crystal, space group, case, expt., theory, remark, result
InTe, No. 225, "(001)-oriented surface, 9.4 Å thick layer", -, revPBE, -, electron work function 4.41 eV
ε-Cu3Sn, No. 59, "(100)-oriented surface, 8.5 Å thick layer", -, DFT (PBEsol), -, electron work function 4.69 eV
GaAlSb2, No. 160, "neutral missing antimony atom (next to 1 Al and 3 Ga), cell size N_atoms = 28", -, SCAN, -, computed widest band gap in the vicinity of the Fermi level 0.276 eV; computed ε(lowest unoccupied) − ε(highest occupied) 0.000 eV
cubic BaTiO3, No. 221, -, "a = 4.01 Å (cubic, above 120 C), density 6 g/cm³ (cubic perovskite, approximate)", DFT (PBE), -, unit-cell parameter a 4.027 Å; mass per unit volume 5.929 g/cc; average nearest-neighbor distance 2.180 Å; avg. distance from Ba to its 12 NNs 2.848 Å
HfWO4, No. 14, "(001)-oriented surface, 7.7 Å thick layer", -, DFT-LDA, -, surface energy 1.51 J/m2
InGaSb2, No. 156, "substitutional tellurium impurity at the antimony site (next to 3 Ga and 1 In), x_Te = 25%", -, DFT (PBEsol), -, unit-cell parameter a 4.570 Å; cell parameter along the c axis 7.183 Å; average nearest-neighbor distance at the 4-coordinate dopant site 2.762 Å; relative change in volume per atom 2.834 %
GaAlNAs, R3m, -, -, DFT (PBE), -, unit-cell parameter a 3.546 Å; cell parameter along the c axis 18.27 Å; mass per unit volume 4.649 g/cc; average nearest-neighbor distance 2.110 Å; smallest interatomic separation 1.997 Å
HfZrAu3In3, No. 42, -, -, DFT (PBE), -, volume 20.4 Å^3/atom
Rb2CO3, No. 193, "(10-11)-oriented surface, 6.1 Å thick layer", -, MS2, -, ionization energy 3.21 eV
ThCd2, No. 191, "(11-20)-oriented surface, 7.5 Å thick layer", -, r2SCAN meta-GGA, -, density of states within about 0.2 eV of the Fermi energy 1.108 states/eV per atom
GeSSe, No. 9, "substitutional antimony impurity at the selenium site, x_Sb = 12.5%", -, DFT (PBEsol), doubtful, total spin magnetic moment of the cell 1 μB; max. atomic spin moment ms 0.254 μB
B2 RhAl, -, "substitutional gallium impurity at the rhodium site, 1 out of 16", -, PW91, -, density of states within about 0.4 eV of the Fermi energy 0.373 states/eV per atom
Sb4Se3Te3, No. 12, "(010)-oriented surface, 6.2 Å thick layer", -, DFT (PBEsol), doubtful: the cell's symmetry or starting geometry may have kept it from a lower structure, surface energy 0.47 J/m2
ZrSi2, No. 63, -, volume 16.79 Å³/atom (diffraction), DFT (PBEsol), -, volume 16.3 Å^3/atom
KLaTi2O6, No. 123, "substitutional hafnium impurity at the lanthanum site, 1 out of 4", -, DFT (PBEsol), doubtful, total spin magnetic moment of the cell 0.251 μB; max. atomic spin moment ms 0.029 μB
Na3YCl6, No. 148, "(11-20)-oriented surface, 3.5 Å thick layer", -, DFT (PBE), -, electron affinity (EA) 2.19 eV